Computed values

When a germanium dopant on an aluminum site (GeAl) in WZ AlAs (1 in 18) is calculated with MS2 (remark: doubtful), the net spin moment of the cell is 0.499 μB and the largest spin moment on one atom is 0.047 μB.
When a (100)-oriented Au2Ti surface in I4/mmm, no. 139 (8.5 Å film) is calculated with DFT (PBEsol), the surface energy is 2.04 J/m2.
We ran MACE-MPA-0 (machine-learned potential) on Ti3CN2 in Immm and found that its formation energy is -1.52 eV/atom.
When a (010)-oriented NiCoFe surface in Imm2, no. 44 (3.5 Å film) is calculated with MACE-MPA-0 (machine-learned potential), the surface energy is 2.22 J/m2.
We ran RPBE on Sc2YN3 in I4/mmm, no. 139 (remark: doubtful: it includes the strain energy of another functional's geometry) and found that its formation energy is -1.83 eV/atom.
We ran DFT-LDA on a (11-20)-oriented WTiN surface in P3m1, no. 156 (4.5 Å film) and found that its density of states within about 0.2 eV of the Fermi level is 0.663 states/eV per atom.
We ran PET-OMat-S (machine-learned potential) on Hg8SeSTe6 in Amm2, no. 38 and found that its bulk modulus is 37 GPa.
When a (100)-oriented AlGaYN3 surface in P2_1, no. 4 (15.3 Å film) is calculated with WC, the calculated smallest direct gap is 2.273 eV.
When SnSiO4 in Pc, no. 7 is calculated with r2SCAN meta-GGA, the hole mass (harmonic mean over directions) is 3.341 m_e.
We ran MACE-MPA-0 (machine-learned potential) on IrPtO4 in Cmmm and found that its volume is 11.2 Å³/atom.
We ran r2SCAN meta-GGA on a neutral sulfur vacancy (VS) (6-fold site) in GeSb2S2Te2 in R3m, no. 160 (28-atom cell) and found that its calculated widest gap near the Fermi level is 0.219 eV and its calculated gap between filled and empty levels is 0.000 eV.
When a (110)-oriented zinc-blende HfC surface (7.1 Å film) is calculated with HSE06 hybrid DFT, the ionization energy is 3.74 eV.
When a nanosheet of MoWS2Te2 in Cm, no. 8 (1 layer) is calculated with GLLB-SC, the hole mass (harmonic mean over directions) is 0.526 m_e.
We ran PBE+D3(BJ) on a nanosheet of TaAsCl in R3m, no. 160 (2 layers) and found that its mean distance to the nearest neighbour is 2.588 Å, its height between the outermost atoms is 10.80 Å and its mean spacing of the layers is 6.965 Å.
We ran DFT (PBEsol) on an indium dopant on an iridium site (InIr) in PtIrSi2 in P2_1/m, no. 11 (1 in 8) and found that its lattice constant a is 5.486 Å, its lattice constant b is 3.581 Å, its lattice constant c is 6.016 Å, its mean distance from the doped site to its 10 nearest neighbours is 2.721 Å and its change in volume per atom is 1.788 %.
When AuPt in P4/mmm, no. 123 is calculated with EAM (force field), the volume is 17.0 Å³/atom.
We ran DFT (PBE) on a neutral Cu vacancy in L11 PtCu in R-3m (32-atom cell) and found that its mean outward shift of the defect site's first shell of neighbours is -0.021 Å and its largest shift of a host atom is 0.025 Å.
We ran SevenNet-l3i5 (machine-learned potential) on a neutral hafnium self-interstitial (Hf_{i}) in monoclinic HfO2 in P2_1/c, no. 14 (24-atom cell, O-rich) and found that its formation energy is 16.49 eV.
We ran rev-vdW-DF2 on PbS in P6_3mc, no. 186 and found that its calculated widest gap near the Fermi level is 0.342 eV and its calculated gap between filled and empty levels is 0.342 eV. In experiments on PbS (phase not stated), the band gap is 0.4 eV (298 K, depends on assumed effective masses, p-n junction measurements).
When a (100)-oriented Ga3As2Sb surface in C2, no. 5 (6.2 Å film) is calculated with HSE06@PBE, the ionization energy is 5.22 eV.
We ran DFT-LDA on the (010) surface of HfSnO4 in Cmmm (6.8 Å film) and found that its electron affinity is 5.30 eV.
We ran r2SCAN meta-GGA on a (111)-oriented In3Lu surface in Pm-3m, no. 221 (10.4 Å film) (remark: doubtful: it includes the strain energy of another functional's geometry) and found that its surface energy is 0.68 J/m2.
When TaFePb2O6 in Fm-3m, no. 225 is calculated with DFT (PBEsol) (remark: not the ground state), the largest spin moment on one atom is 3.972 μB. Experiment gives TaFePb2O6 (alloy, R3m) an ordered moment of 3.08 μB (for Fe, 10 K, neutron powder diffraction).
When ScAlO3 in Imma is calculated with mBJ, the mean electron effective mass is 2.10 m_e.